Calculated properties

Formula & Symmetry & Case & Method & Remark & Result & observed \\
\hline
A15 V3Pt & Pm-3n & +1% biaxial strain in the (001) plane & LDA & - & computed VBM–CBM gap 0.00 eV & unstrained V3Pt (Pm-3n): band gap 0 eV (a metal, no gap) \\
Ba2 Fe1 O6 Ta1 & Fm3̄m & spin spiral, turn angle 120° & PBEsol & - & mean NN distance 2.172 Å & - \\
Fe3Ni & P2/m & +1% uniaxial strain along [100] & PBEsol & - & total magnetic moment per atom 2.05 μB/atom & - \\
Co1 In1 & Pm3̄m & - & r2SCAN & - & mean density of states in a window of roughly ±0.2 eV centred on E_F 0.607 states/eV per atom; Fermi-surface average of v_F 5.165 10⁵ m/s; near-E_F spin polarization -30.52 %; VRH shear modulus G 65.94 GPa; Young's modulus E in the Hill approximation 168.4 GPa; stiffness matrix element C11 185.7 GPa & - \\
Al4 Co2 Pt1 & R3̄m & - & RPA@r2SCAN & - & formation energy -0.59 eV per atom & - \\
F9 Fe1 Mn2 & C2/c & - & PBE+U & - & maximum spin magnetic moment on a single atom 4.460 μ_B & - \\
VMo2S4Te2 & P3m1 & - & HLE17 & - & mean density of states in a window of roughly ±0.2 eV centred on E_F 0.248 states/eV per atom; near-E_F spin polarization 32.73 %; maximum spin magnetic moment on a single atom 1.618 μ_B & - \\
B19 TiPt & Pmma & +4.5% [010] uniaxial strain, lateral dimensions fixed & r2SCAN & - & mean density of states in a window of roughly ±0.2 eV centred on E_F 1.008 states/eV per atom; Fermi-surface average of v_F 2.872 10⁵ m/s; elastic strain energy 32.08 meV/atom; uniaxial stress σ (positive in tension) 13.58 GPa & - \\
Ag2 Cu3 Sn1 & Amm2 & - & PBEsol & - & volume 14.9 Å³/atom & - \\
O16 Se1 Sr2 Te1 V4 & C2/m & - & r2SCAN & - & computed VBM–CBM gap 1.65 eV & - \\
Al5 As1 In2 P6 & R3m & biaxial ε_∥ = -0.75%, (112̄0) plane & HSE06 & - & length of lattice vector a 3.956 Å; lattice parameter c 67.69 Å; mass per unit volume 3.374 g/cm³; mean NN distance 2.379 Å; minimum first-shell coordination distance d_min of As 2.429 Å; maximum first-shell bond length around arsenic 2.611 Å & - \\
O6 Re1 Rh1 Sr2 & R3̄ & - & CHGNet 0.3.0 (machine-learned potential) & without LO-TO splitting & ω_max(Γ) 707 1/cm & - \\
C₂H₄Sb₄ & P2₁/c & - & r2SCAN+D3(BJ) & - & mean density of states in a window of roughly ±0.4 eV centred on E_F 0.140 states/eV per atom & - \\
HfSn2Te6 & C2/m & -1% uniaxial strain along [001] & HSE06+D3(BJ) & doubtful & mean density of states in a window of roughly ±0.2 eV centred on E_F 0.290 states/eV per atom & - \\
Mo1 Nb1 Ta1 W1 & P4/nmm & - & HSE06 & - & computed VBM–CBM gap 0.00 eV & - \\
C6H8As8S8 & C2/m & at 3 GPa & rVV10 & doubtful: the cells may differ in a second way, such as a distortion that only some of them made, so their differences needn't come from the stated change & mean density of states in a window of roughly ±0.4 eV centred on E_F 0.278 states/eV per atom & - \\
Fe2 Hf3 Ni1 & I4/mmm & I4/mmm-type order, 56% pairs of dissimilar atoms & LDA & doubtful: it includes the strain energy of another functional's geometry & formation energy -0.42 eV per atom & - \\
Nb4 W1 & C2/m & - & r2SCAN & - & mean density of states in a window of roughly ±0.2 eV centred on E_F 1.128 states/eV per atom & - \\
Br1 Ir1 Te1 & C2/m & - & rMS-RPBEl & - & electron effective mass m* 0.45 m_0 & - \\
Ta3NbW2Ag2 & Pmm2 & - & MACE-MPA-0 (machine-learned potential) & doubtful: it relaxed to a cell whose proportions differ from the given one's by over 8% & volume 18.0 Å³/atom & - \\
As1 Au3 Bi2 H3 La3 & R3 & - & PBEsol & - & formation energy -0.71 eV per atom & - \\
MnFe8Pd2Ni & Pmm2 & - & r2SCAN & - & mean density of states in a window of roughly ±0.4 eV centred on E_F 0.743 states/eV per atom; near-E_F spin polarization -61.03 %; maximum spin magnetic moment on a single atom 3.321 μ_B & - \\
Al3 As3 Ga3 P1 Sb2 & Cm & uniaxially strained by -3% along [100] & PET-MAD-S 1.6+D3(BJ) (machine-learned potential) & - & elastic strain energy 6.989 meV/atom; uniaxial stress σ (positive in tension) -3.070 GPa & - \\
Pt2 Se3 Ta1 Te3 & Cm & pressurized to 4 GPa & r2SCAN & doubtful: the average over energy may be far from the value at the Fermi level itself, and can even change the other way & mean density of states in a window of roughly ±0.2 eV centred on E_F 0.470 states/eV per atom & - \\